crystal	space group	case	theory	remark	result	measured
C10H12P2O4	P-1	-	HISS+SOC	doubtful	directional harmonic mean hole mass ⟨1/mh*⟩⁻¹ 1.998 m_e	-
tetragonal Co1 Mo1 Ru3 Ti3	P4mm, No. 99	-	DFT (r2SCAN)	-	electronic DOS in a window of about ±0.2 eV centered on the Fermi energy 0.402 states/eV per atom; spin polarization P close to the Fermi level 17.92 %; GH 107.2 GPa; Hill-averaged Young's modulus 277.9 GPa; C11 389.8 GPa; C12 131.6 GPa	-
tetragonal Cd4 Mn1 Pd5	P4/mmm, No. 123	ISPIN = 1	DFT (PBEsol)	-	lattice constant a 2.894 Å; c lattice constant 18.68 Å; ρ 11.00 g/cc; nearest-neighbor distance averaged over all atoms 2.743 Å	-
monoclinic Co1 Fe2 Mn3	P2/m, No. 10	at the lattice parameters of Fe2CoPt3	optB88-vdW+SOC	-	calculated bandgap energy 0.0 eV	-
monoclinic Al5 As2 P2 Sb1	C2, No. 5	at the lattice parameters of Ga5P2As2Sb	MACE-MPA-0 (machine-learned potential)	-	B0 77 GPa	-
tetragonal Ag3 Mn1 Ni12	P4/mmm, No. 123	-	PET-OMat-S (machine-learned potential)	-	C44 98.48 GPa; Poisson's ratio from the Hill-averaged bulk and shear moduli 0.315; speed of sound (longitudinal, polycrystalline) 5.268 km s⁻¹; vt (polycrystal) 2.740 km s⁻¹; θD from the mean sound velocity 397.4 K	-
orthorhombic Ga1 O4 V1	Pnc2, No. 30	-	PET-OMat-S (machine-learned potential)	-	cell volume per atom 10 Å^3/atom	-
Li2Ti7Nb6O30	P3	-	hybrid DFT (HSE06)	doubtful	conduction-band effective mass 1.90 m_e	-
tetragonal Al5 Mn1 Ni2	I4/mmm, No. 139	-	DFT (PBEsol)	-	formation energy -0.4 eV/atom	-
In3AlNAs3	R3m	-	hybrid DFT (HSE06)	-	electronic DOS in a window of about ±0.2 eV centered on the Fermi energy 0.052 states/eV per atom	-
orthorhombic Hf2 K1 La1 O6	Amm2, No. 38	-	DFT (r2SCAN)	-	cell volume per atom 14 Å^3/atom	-
Sr2Pd3ZnGa4	P-4m2	-	DFT (r2SCAN)	-	B0 80 GPa	-
HfTi2PdNi3P4	Pm	+1% biaxial strain in the (001) plane	DFT (r2SCAN)	-	electronic DOS in a window of about ±0.4 eV centered on the Fermi energy 0.346 states/eV per atom; energy relative to the unstrained structure 2.577 meV per atom; mean in-plane stress (negative in compression) 2.845 GPa	-
orthorhombic Bi1 Ga1 Se4	Cmmm, No. 65	-	DFT (PBEsol)	-	cell volume per atom 27 Å^3/atom	-
cubic B1 Ni6 Sc2	Fm-3m, No. 225	-	SevenNet-0 (machine-learned potential)	-	cell volume per atom 12 Å^3/atom	-
Mg5RhCu	P4/mmm	-	DFT (r2SCAN)	-	electronic DOS in a window of about ±0.2 eV centered on the Fermi energy 0.378 states/eV per atom	-
AuAlTe2	I-42d	-	DFT (PBEsol)	-	B0 57 GPa	-
Al6Se5S	P3m1	at 1 GPa	r2SCAN+D4	-	cell volume per atom 24 Å^3/atom	-
tetragonal Cu9 Ga1 Sc2	P4/mmm, No. 123	at the lattice parameters of Sc2Co9Ga	DFT (r2SCAN)	-	calculated bandgap energy 0.0 eV	-
orthorhombic As4 Fe4 Li1 U1	Cmmm, No. 65	-	PET-OMat-S (machine-learned potential)	-	GH 50.96 GPa; Hill-averaged Young's modulus 131.7 GPa; Poisson's ratio from the Hill-averaged bulk and shear moduli 0.293; speed of sound (longitudinal, polycrystalline) 4.593 km s⁻¹; vt (polycrystal) 2.486 km s⁻¹; θD from the mean sound velocity 331.5 K	-
tetragonal Ca1 H1 O2 V1	P4/mmm, No. 123	-	hybrid DFT (HSE06)	-	ρ 3.895 g/cc; nearest-neighbor distance averaged over all atoms 2.000 Å; lattice constant a 3.887 Å; c lattice constant 3.499 Å; average distance from the Ca site to its 12 nearest neighbors 2.660 Å	-
monoclinic Ag1 Cu2 Sn4	C2/m, No. 12	-	optPBE-vdW	doubtful: it includes the strain energy of another functional's geometry	formation energy 0.1 eV/atom	-
monoclinic Br5 Ca4 Sb1	C2/m, No. 12	under uniaxial strain of +3% in the [010] direction	hybrid DFT (HSE06)	-	conduction-band effective mass 0.49 m_e	-
orthorhombic Cu3 S4 Sb1	Amm2, No. 38	Ima2 ordered phase	SevenNet-l3i5 (machine-learned potential)	doubtful: a label or description may not fit the structure that was computed	formation energy -0.2 eV/atom	Cu3 S4 Sb1 (I-42m): formation enthalpy -248 kJ/mol (powder, 298 K, EMF)
monoclinic Mg1 Mn1 Mo2 O8	P2, No. 3	-	DFT (r2SCAN)	-	directional harmonic mean hole mass ⟨1/mh*⟩⁻¹ 1.371 m_e; max. atomic spin moment ms 4.356 Bohr magnetons	-
Cu2TeSe6	P-31m	-	DFT (PBEsol)	-	B0 80 GPa	-
tetragonal C2 Mg1	P4_2/mnm, No. 136	(001) in-plane biaxial strain of +0.8%	PET-OMAD-S (machine-learned potential)	-	energy relative to the unstrained structure 1.170 meV per atom; mean in-plane stress (negative in compression) 1.817 GPa	-
orthorhombic Au4 In1	Imma, No. 74	-	TASK	-	electronic DOS in a window of about ±0.2 eV centered on the Fermi energy 0.284 states/eV per atom	-
monoclinic C5 Nb1 Zr5	C2/m, No. 12	under uniaxial strain of +1.5% in the [001] direction, other dimensions fixed	optB88-vdW	-	electronic DOS in a window of about ±0.4 eV centered on the Fermi energy 0.346 states/eV per atom	-
orthorhombic Ba2 O1 S3 Sn1	Immm, No. 71	-	AM05	-	lowest ω_opt(Γ) (< 0 if imaginary) -97.75 cm-1	-
tetragonal Al1 H5 Na2	P4/mmm, No. 123	(110) in-plane biaxial strain of +1.2%	HSE06+BSE	-	binding energy of the lowest zero-momentum exciton 0.721 eV	-
trigonal Co2 La6 Pt1	P-31m, No. 162	-	DFT (PBEsol)	without LO-TO splitting	highest Γ-point phonon frequency 151 cm-1	-